1. Zr6AuGa [Pm-3]: r2SCAN energy of formation -0.38 eV/atom
2. tetragonal Be-Zn compound BeZn2 [I4/mmm]: PET-OMat-S (machine-learned potential) shear modulus (Hill average) 13.59 GPa, Young's modulus (Hill average) 38.69 GPa, elastic constant C11 115.2 GPa, elastic constant C12 75.77 GPa, elastic constant C13 58.90 GPa, elastic constant C33 137.9 GPa
3. rhombohedral cobalt chromium oxide (CoCrO3) [R-3]: MACE-MPA-0 (machine-learned potential) volume 9.8 Å³/atom
4. TiPd3 [I4/mmm]: PBEsol energy of formation -0.63 eV/atom; vs experiment: TiPd3 (P63/mmc): formation enthalpy -260 kJ/mol